Calculated properties

Nb7TaN8 (Pmm2) (+4.5% uniaxial strain along [010]) was studied in PBEsol, where its mean atomic volume equals 10.7 Å³/atom. SnPt2Se6 (P-3m1) (+1% uniaxial strain along [0001]) was studied in rev-vdW-DF2, where its density of states within about 0.2 eV of the Fermi energy equals 0.164 states/eV per atom. Within GFN1-xTB (tight binding), elemental ruthenium (+3% biaxial strain in the (10-10) plane, other dimensions held) is found to have a lowest zone-center optical phonon frequency (negative if imaginary) of 112.4 cm-1. Within rigid-ion Morse (force field), 2H-CuAlO2 (P63/mmc) (-3.6% biaxial strain in the (0001) plane) is found to have a total energy per atom referenced to zero strain of 33.98 meV atom⁻¹ and a half-trace of the in-plane stress tensor (compression negative) of -16.61 GPa. Cs2ClBr (P4/mmm) (+1.2% biaxial strain in the (001) plane) was studied in GW (G₀W₀@LDA), where its computed energy band gap equals 6.96 eV. Within PBEsol, inverse trirutile Mn2TeO6 (P4_2/mnm) (-2% uniaxial strain along [110]) is found to have an a-axis lattice constant of 4.515 angstrom, a unit cell dimension c of 9.152 angstrom, a mass density of 5.938 g cm⁻³, an average nearest-neighbor distance of 1.924 angstrom, a shortest Mn–neighbor distance in the first coordination shell of 1.897 angstrom and a longest center-to-vertex distance in the Mn coordination polyhedron of 1.947 angstrom. Experiment gives unstrained Mn2TeO6 (trirutile, P42/mnm) a = 4.608, c = 9.114 Å (powder, X-ray diffraction) and a density of 5.72 g/cm³ (powder, X-ray density). WNbCN (Pmm2) was studied in PBEsol, where its mass density equals 11.98 g cm⁻³, its average nearest-neighbor distance equals 2.195 angstrom, its a-axis lattice constant equals 2.840 angstrom, its cell length b equals 2.920 angstrom, its unit cell dimension c equals 5.061 angstrom and its mean distance between the niobium site and the 6 closest atoms equals 2.217 angstrom. Within PBE, Al3Ga6Fe2Ca (P6/mmm) is found to have a largest local spin magnetic moment μ_spin of 0.710 μB. Within PBE+D3(BJ), GaAlO3 (Cm) is found to have a computed minimum direct energy gap of 3.417 eV. In experiments on GaAlO3 (alloy, R-3c), the band gap is 6.45 eV (film, XPS energy-loss onset). Within LDA, FeRuBi2O6 (Pmm2) (remark: doubtful) is found to have a density of states within about 0.2 eV of the Fermi energy of 0.428 states/eV per atom, a spin polarization near the Fermi level of -53.44 % and a largest local spin magnetic moment μ_spin of 3.509 μB. Within PET-OMat-S (machine-learned potential), α-quartz silicon(IV) oxide (-1.5% biaxial strain in the (0001) plane, other dimensions held) is found to have a total energy per atom referenced to zero strain of 1.929 meV atom⁻¹ and a half-trace of the in-plane stress tensor (compression negative) of -1.585 GPa. Within MACE-MPA-0+D3(BJ) (machine-learned potential), GaIn7Te4Se4 (Pm) (remark: without LO-TO splitting) is found to have a highest optical phonon frequency at Γ of 232 cm-1. HfTi3O8 (Cm) (+1.2% biaxial strain in the (001) plane) was studied in PBEsol, where its computed minimum direct energy gap equals 2.486 eV. SnCuAg2 (P3m1) (at 4 GPa) was studied in r2SCAN, where its a-axis lattice constant equals 3.023 angstrom, its unit cell dimension c equals 26.42 angstrom, its mass density equals 9.482 g cm⁻³, its average nearest-neighbor distance equals 2.717 angstrom, its shortest Sn–neighbor distance in the first coordination shell equals 2.714 angstrom and its longest center-to-vertex distance in the Sn coordination polyhedron equals 3.041 angstrom. BiRu3Hf3AsP (P-6) (at 2.5 GPa) was studied in PET-OMat-S (machine-learned potential), where its mean atomic volume equals 17.1 Å³/atom. CuAg2Co5 (P3m1) (-2.25% biaxial strain in the (0001) plane, other dimensions held) was studied in PBEsol, where its total magnetic moment per atom equals 0.98 μB/atom. Within r2SCAN, InGa2P2As (P3m1) is found to have a lowest zone-center optical phonon frequency (negative if imaginary) of 50.64 cm-1. L12 Ru3Nb (Pm-3m) (-2.4% biaxial strain in the (001) plane) was studied in r2SCAN, where its density of states within about 0.2 eV of the Fermi energy equals 1.051 states/eV per atom, its mean magnitude of the group velocity on the Fermi surface equals 4.993 10⁵ m/s, its total energy per atom referenced to zero strain equals 20.66 meV atom⁻¹ and its half-trace of the in-plane stress tensor (compression negative) equals -9.755 GPa. BiRbS2 (R-3m) was studied in PBE+D3(BJ), where its computed minimum direct energy gap equals 1.736 eV. Within PBE, FeReB8 (C2/m) is found to have a mean atomic volume of 7.9 Å³/atom. Within PBEsol, fluorite-type tin(IV) oxide is found to have a mass density of 7.616 g cm⁻³, an average nearest-neighbor distance of 2.202 angstrom, an a-axis lattice constant of 5.084 angstrom and a shortest Sn–X distance (X any atom) of 2.202 angstrom. When SnO2 (cassiterite, P42/mnm) is measured, the density is 7 g/cm³ (synthetic). Ge2SbPO (Cm) (-2.25% biaxial strain in the (100) plane, other dimensions held) was studied in LDA, where its computed energy band gap equals 0.00 eV. Within PBEsol, CaRuO3 (I4/mcm) is found to have a mass density of 5.563 g cm⁻³, an average nearest-neighbor distance of 2.028 angstrom, an a-axis lattice constant of 5.466 angstrom, a unit cell dimension c of 7.558 angstrom and a mean distance between the calcium site and the 12 closest atoms of 2.731 angstrom. Within r2SCAN, Cu2NiIr (Cm) (remark: doubtful: it includes the strain energy of another functional's geometry) is found to have an E_form of 0.10 eV atom⁻¹.